Pca2₁ ZrO2 with an uncompensated oxygen-vacancy concentration of 3.12% of the O sublattice, (111) film at 0% biaxial strain, Zr32O62 cell by r²SCAN (remark: not checked against measurements) → lattice constant a 5.279 Å, lattice constant b 5.073 Å, lattice constant c 5.080 Å
perovskite LaYO3, stress-free, space group Pnma, pseudocubic axes a ≤ b ≤ c by r2SCAN+rVV10 → lattice constant a 4.225 Å, lattice constant b 4.225 Å, lattice constant c 4.245 Å, volume per formula unit 75.74 Å³
ditantalum silicide (Ta2Si) [I4/mcm] by RPBE → lattice constant a 6.2225 Å, lattice constant c 5.1107 Å; vs expt.: a = 6.142, c = 5.029 Å (C16)
wurtzite Al0.75Sc0.25N with Mg on 6.25% of the cation sites and compensating vacancies on 2.08% of the N sites, stress-free, one quasi-random Al33Sc12Mg3N47 cell by LDA (remark: not checked against measurements) → lattice constant a 3.230 Å, lattice constant c 4.929 Å
B1-phase Al0.83Sc0.17N with In occupying 16.7% of cation sites, stress-free, one quasi-random Al32Sc8In8N48 cell by LDA (remark: not checked against measurements) → lattice constant a 4.212 Å
wurtzite AlN with 27.1% Sc on the cation sublattice, (0001) film at +1% biaxial strain, one quasi-random Al35Sc13N48 cell by LDA (remark: not checked against measurements) → lattice constant a 3.243 Å, lattice constant c 4.882 Å
polar orthorhombic (Pca21) ZrO2 with Mg on 3.12% of the cation sites and compensating vacancies on 1.56% of the O sites, (001) film at -1% biaxial strain, one quasi-random Zr31MgO63 cell by LDA (remark: not checked against measurements) → lattice constant a 5.151 Å, lattice constant b 4.964 Å, lattice constant c 5.077 Å
NaMo6Se8 (sodium molybdenum selenide) [R-3] by r²SCAN → lattice constant a (hexagonal axes) 9.710 Å, lattice constant c (hexagonal axes) 11.806 Å
Al0.67Sc0.33N, layered hexagonal, buckling suppressed by constraint, B dopant on 16.7% of cation sites, stress-free, one quasi-random Al24Sc16B8N48 cell by r²SCAN (remark: not checked against measurements) → lattice constant a 3.294 Å, lattice constant c 4.646 Å
layered hexagonal (held flat) Al0.75Sc0.25N with La on 16.7% of the cation sites, clamped to the wurtzite phase's (0001) plane at +2% biaxial strain, one quasi-random Al28Sc12La8N48 cell by GGA-PBEsol (remark: not checked against measurements) → lattice constant a 3.435 Å, lattice constant c 4.681 Å
SrSnO3 in its perovskite form, (111) film at -2% biaxial strain, space group P21/c, pseudocubic axes a ≤ b ≤ c by GGA-PBEsol (remark: not checked against measurements) → lattice constant a 4.004 Å, lattice constant b 4.018 Å, lattice constant c 4.018 Å, volume per formula unit 64.58 Å³, mean bond angle at the anions that join octahedra 155.4 degrees, largest deviation of a cell angle from 90° 1.5 degrees
perovskite BaSnO3, (110) film at +2% biaxial strain, space group Ibam, pseudocubic axes a ≤ b by GGA-PBEsol (remark: not checked against measurements; its symmetry isn't settled) → lattice constant a 4.137 Å, lattice constant b 4.137 Å, lattice constant c 4.205 Å, volume per formula unit 71.91 Å³, mean bond angle at the anions that join octahedra 173.4 degrees, largest deviation of a cell angle from 90° 1.9 degrees
polar orthorhombic (Pca21) HfO2 with Y on 6.25% of the cation sites, compensating vacancies on 1.56% of the O sites and uncompensated vacancies on 1.56% of the O sites, stress-free, one quasi-random Hf30Y2O62 cell by HSE (remark: not checked against measurements) → lattice constant a 5.254 Å, lattice constant b 5.046 Å, lattice constant c 5.084 Å
Sc3MgRu2 intermetallic [P4/mmm] by r²SCAN → lattice constant a 3.2407 Å, lattice constant c 10.7949 Å
180° DW on (11-20) in wurtzite-type Zn0.917Cd0.083O, the armchair inversion boundary, one random arrangement of 240 sites by r2SCAN+rVV10 → lattice constant a (of a single domain) 3.255 Å, lattice constant c (of a single domain) 5.238 Å
polar orthorhombic (Pca21) ZrO2 with Ce on 12.5% of the cation sites, (001) film at 0% biaxial strain, one quasi-random Zr28Ce4O64 cell by r²SCAN (remark: not checked against measurements) → lattice constant a 5.323 Å, lattice constant b 5.123 Å, lattice constant c 5.155 Å
wurtzite Zn0.67Mg0.33O:Ce with 2.08% cation-site substitution and 2.08% of cation sites vacant for charge compensation, stress-free, one quasi-random Zn30Mg16CeO48 cell by r2SCAN+rVV10 (remark: not checked against measurements) → lattice constant a 3.235 Å, lattice constant c 5.184 Å
polar orthorhombic (Pca21) HfO2 with Lu on 6.25% of the cation sites and Ta on 6.25% of the cation sites, stress-free, one quasi-random Hf28Lu2Ta2O64 cell by r2SCAN+rVV10 (remark: not checked against measurements) → lattice constant a 5.233 Å, lattice constant b 5.023 Å, lattice constant c 5.048 Å
HfO2:Er (Pca2₁, 6.25% cation-site substitution, 1.56% of O sites vacant for charge balance), (111) film at -2% biaxial strain, one quasi-random Hf30Er2O63 cell by r2SCAN+rVV10 (remark: not checked against measurements) → lattice constant a 5.193 Å, lattice constant b 4.997 Å, lattice constant c 5.048 Å
Pca2_1 ZrO2:(Y,Si) with 6.25% Y and 3.12% Si on the cation sublattice and 1.56% charge-compensating V_O on the O sublattice, stress-free, one quasi-random Zr29Y2SiO63 cell by LDA (remark: not checked against measurements) → lattice constant a 5.207 Å, lattice constant b 5.031 Å, lattice constant c 5.053 Å
TiO2 rutile with mixed substitutional and interstitial Sc doping (3 Ti-site Sc and 1 Sc_i per 16 f.u.), lowest arrangement found, stress-free, space group P1, the ideal rutile cell's axes a ≤ b by r2SCAN+rVV10 (remark: not checked against measurements; the rutile cell can't hold a distortion that may lower it) → lattice constant a 4.694 Å, lattice constant b 4.803 Å, lattice constant c 2.977 Å, volume per formula unit 33.52 Å³, largest deviation of a cell angle from 90° 2.7 degrees
wurtzite GaN with Sc on 25% of the cation sites, (0001) film at 0% biaxial strain, one quasi-random Ga36Sc12N48 cell by GGA-PBEsol (remark: not checked against measurements) → lattice constant a 3.268 Å, lattice constant c 5.197 Å
magnesium- and titanium-codoped wurtzite AlN, with 16.7% and 16.7% of cation sites occupied, respectively, (0001) film at +2% biaxial strain, one quasi-random Al32Mg8Ti8N48 cell by r2SCAN+rVV10 (remark: not checked against measurements) → lattice constant a 3.249 Å, lattice constant c 4.901 Å
polar Pca2₁ phase of HfO2 with 3.12 cat.% Sc and F on 1.56% of anion sites, stress-free, one quasi-random Hf31ScO63F cell by LDA (remark: not checked against measurements) → lattice constant a 5.181 Å, lattice constant b 4.977 Å, lattice constant c 5.000 Å
TiO2 rutile with mixed substitutional and interstitial Ga doping (3 Ti-site Ga and 1 Ga_i per 12 f.u.), lowest arrangement found, stress-free, space group P1, the ideal rutile cell's axes a ≤ b by LDA (remark: not checked against measurements; the rutile cell can't hold a distortion that may lower it) → lattice constant a 4.550 Å, lattice constant b 4.668 Å, lattice constant c 2.919 Å, volume per formula unit 30.99 Å³, largest deviation of a cell angle from 90° 0.1 degrees
a (110) superlattice of rutile TiO2 and SiO2, 2 and 2 cation planes in turn, stress-free, space group Pma2, the ideal rutile cell's axes a ≤ b by LDA (remark: not checked against measurements; its symmetry isn't settled) → lattice constant a 4.387 Å, lattice constant b 4.387 Å, lattice constant c 2.791 Å, volume per formula unit 26.86 Å³, largest deviation of a cell angle from 90° 0.3 degrees
HfO2:Al (Pca2₁, 6.25% cation-site substitution, 1.56% of O sites vacant for charge balance), (111) film at -1% biaxial strain, one quasi-random Hf30Al2O63 cell by GGA-PBEsol (remark: not checked against measurements) → lattice constant a 5.197 Å, lattice constant b 4.989 Å, lattice constant c 5.006 Å
wurtzite Al0.75Sc0.25N with Si on 12.5% of the cation sites and compensating vacancies on 4.17% of the cation sites, stress-free, one quasi-random Al28Sc12Si6N48 cell by LDA (remark: not checked against measurements) → lattice constant a 3.205 Å, lattice constant c 4.861 Å
Pca2₁ Hf0.5Zr0.5O2 with an uncompensated oxygen-vacancy concentration of 1.56% of the O sublattice, (111) film at +2% biaxial strain, one quasi-random Hf16Zr16O63 cell by r2SCAN+rVV10 (remark: not checked against measurements) → lattice constant a 5.298 Å, lattice constant b 5.082 Å, lattice constant c 5.089 Å
LiGa intermetallic [Fd-3m] by RPBE → lattice constant a 6.341 Å; vs expt.: a = 6.22 Å (NaTl type, 300 K)
C14 Laves phase BaNa2 [P6_3/mmc] by r²SCAN (remark: a lower, magnetic state may exist) → lattice constant a 7.393 Å, lattice constant c 11.936 Å; vs expt.: a = 7.393, c = 11.999 Å (diffraction)
ZrO2:Be (Pca2₁, 3.12% cation-site substitution, 1.56% of O sites vacant for charge balance), (111) film at 0% biaxial strain, one quasi-random Zr31BeO63 cell by r2SCAN+rVV10 (remark: not checked against measurements) → lattice constant a 5.276 Å, lattice constant b 5.075 Å, lattice constant c 5.064 Å